Calculated properties

SnPb₃Se₂Te₂ in C2/m by PBEsol → formation energy from the elements -0.42 eV per atom
In2Si2O7 in C2/m, (110) surface, 15.6 Å film by HSE06@PBE → valence band maximum below the vacuum level 8.67 eV
Au2Ag in P-3m1, (0001) surface, 7.0 Å film by PBEsol+D3(BJ) (remark: doubtful) → electron work function 5.11 eV
TaC (tantalum(IV) carbide), slab cut parallel to the (112̄0) plane, thickness ≈ 8 Å, Nb substituted for the outermost Ta by PW91 (remark: doubtful) → density of states N(E) averaged over approximately EF ± 0.2 eV 0.396 states/eV per atom
Sr₂N (distrontium nitride) in R3̄m by PBEsol → formation energy from the elements -0.65 eV per atom
Hg4ZnTe5 in R3m, (11-20) surface, 6.8 Å film by HSE06 → theoretical minimum direct band gap 1.522 eV
ordered In₀.₂₅Al₀.₇₅P(112̄0) in P3m1, film thickness 9.9 Å by HSE06@PBE → valence band maximum below the vacuum level 5.95 eV
gamma-gallium monoselenide, nanosheet, 3L by PBE+D3(BJ) → electron effective mass m* 0.13 m0
NiRu in P4/mmm, (110) surface, 10.9 Å film by vdW-DF-cx (remark: doubtful: it includes the strain energy of another functional's geometry) → surface energy per unit area 3.13 J m⁻²
RhNiAs in P4/nmm, (100) surface, 7.1 Å film by PBEsol → theoretical VBM–CBM gap 0.00 eV
LiPS3 in C2/m, (110) surface, 22.5 Å film by PBE0@PBE → EA 3.72 eV
ordered Hf₀.₅Ti₀.₅S₂ in P2/m by PBE+D3(BJ) (remark: doubtful: the gap is so narrow that the bands may be crossed or inverted) → theoretical VBM–CBM gap 0.09 eV
beta-mercury(II) sulfide in F4̄3m by PBEsol → cell volume per atom 25.5 Å^3/atom [observed: volume 25.05 Å³/atom (diffraction)]
CoNi3Si8 in Pm-3m, Al substituting for Ni, 1 in 6 by PBEsol → cell length a 5.433 Å, average nearest-neighbor distance at the 8-coordinate dopant site 2.475 Å, relative change in mean atomic volume 4.517 %
ordered Mg₀.₇₅Zn₀.₂₅O in Pm3̄m by PBEsol → cell length a 4.228 Å, ρ_calc 4.445 g/cm3, mean nearest-neighbour distance 2.114 Å, average distance from Mg to its 6 nearest neighbors 2.114 Å
ordered ZnS₀.₅Se₀.₅ in P4̄m2 by Stillinger-Weber (force field) → cell volume per atom 21.5 Å^3/atom